* As$_2$O$_5$ (space group Fdd2), on the lattice of P2O5: HSE06@PBE calculated band gap 3.9 eV
* cubic Mg$_2$Sn, +3% shear strain between [001] and [110]: revPBE calculated band gap 0.0 eV [experiment: unstrained Mg2Sn (antifluorite, Fm-3m): band gap = 0.21 eV (298 K)]
* HfPtSe$_4$ (space group P2/m), at 8 GPa: r2SCAN+D3(BJ) calculated band gap 0.0 eV
* cubic BaZrO$_3$ (space group Pm$\bar{3}$m): HSE calculated band gap 4.6 eV [experiment: band gap = 4.76 eV (cubic perovskite, UV-visible transmittance)]
* Cu$_2$TeSe (space group P3m1): WC calculated band gap 0.0 eV
* orthorhombic La$_2$TiO$_5$, +2% biaxial strain in the (001) plane, other dimensions held: r²SCAN calculated band gap 3.9 eV
* Zr$_3$Mo$_3$C$_2$N$_4$ (space group P$\bar{3}$m1): GGA-PBEsol calculated band gap 0.0 eV
* Hf3W3Ga2 (space group R32): GGA-PBE calculated band gap 0.0 eV
* H$_4$CoO$_2$Cl$_2$ (space group Immm): HSEsol calculated band gap 4.5 eV
* MoWO$_5$ (space group I4mm): revTPSS calculated band gap 0.0 eV
* Cd$_2$SeTe (space group P3m1): PBE0@PBE calculated band gap 1.5 eV
* ZrMoN$_2$ (space group P3m1): SCAN calculated band gap 0.0 eV
* BaCaHf$_2$O$_6$ (space group P4/mmm): LAK calculated band gap 4.5 eV
* NbW$_2$S$_6$, 2D form: GGA-PBEsol calculated band gap 0.0 eV
* Zn$_3$SSe$_2$ (space group P3m1), -0.5% uniaxial strain along [1-100]: GGA-PBEsol calculated band gap 1.3 eV
* Na$_2$GaAlO$_4$ (space group P$\bar{3}$m1): HSE calculated band gap 2.8 eV
* zinc-blende CdTe (space group F-43m), +2.4% uniaxial strain along [111], other dimensions held: HSE calculated band gap 1.2 eV [experiment: unstrained CdTe (F-43m): band gap = 1.44 eV (298 K)]
* MgSnN$_2$ (space group R3m), on the lattice of MgGeN2: PBEsol0 calculated band gap 2.0 eV [experiment: unstrained MgSnN2 (alloy, Fm-3m): band gap = 2.3 eV]
* InAl$_2$GaAs$_3$Sb (space group Cm), Cm order with 46% unlike pairs: HSE calculated band gap 1.0 eV
* HfSnO4 (space group Pmmn), at 8 GPa: GGA-PBEsol calculated band gap 2.2 eV
* cerussite (PbCO$_3$), +1% biaxial strain in the (001) plane: HSE06@PBE calculated band gap 4.9 eV [experiment: unstrained PbCO3 (Pnma): band gap = 4.4 eV]
* La2YAl3O9 (space group P-3m1), +0.8% uniaxial strain along [11-20]: AM05 calculated band gap 3.1 eV
* A-type Y2O3 (space group P-3m1): GW (G₀W₀@PBE) calculated band gap 5.8 eV [experiment: Y2O3 (Ia-3): band gap = 5.6 eV (approximate value)]
* La$_3$Ni$_2$B$_2$N$_3$ (space group I4/mmm), +2.4% biaxial strain in the (001) plane: GGA-PBEsol calculated band gap 0.0 eV [experiment: unstrained La3Ni2B2N3 (I4/mmm): band gap = 0 eV (a metal, no gap)]
* Fe$_6$GeSi (space group P4/mmm), -2% biaxial strain in the (001) plane: GGA-PBEsol calculated band gap 0.0 eV
* BiSbS2I2 (space group Pmn21): GW (G₀W₀@PBE) calculated band gap 2.2 eV
* W$_3$MoO$_8$ (space group P$\bar{6}$m2): HSE calculated band gap 0.8 eV
* In2PAs (space group R3m): LAK calculated band gap 1.0 eV
* t-HfO$_2$, -1.2% biaxial strain in the (001) plane: GW (G₀W₀@LDA) calculated band gap 6.5 eV [experiment: unstrained HfO2 (phase not stated): band gap = 5.5 eV (approximate)]
* HfSi$_7$C$_8$ (space group P3m1): HSE06@PBE calculated band gap 1.9 eV
* VCr$_2$AlO$_6$ (space group R3), +1% biaxial strain in the (0001) plane: HSEsol (remark: not the ground state) calculated band gap 3.1 eV
* ZrTiO4 (space group I-4m2), +1% biaxial strain in the (001) plane: r²SCAN calculated band gap 2.5 eV [experiment: unstrained ZrTiO4 (alloy, Pbcn): band gap = 3.65 eV (diffuse reflectance at room temperature)]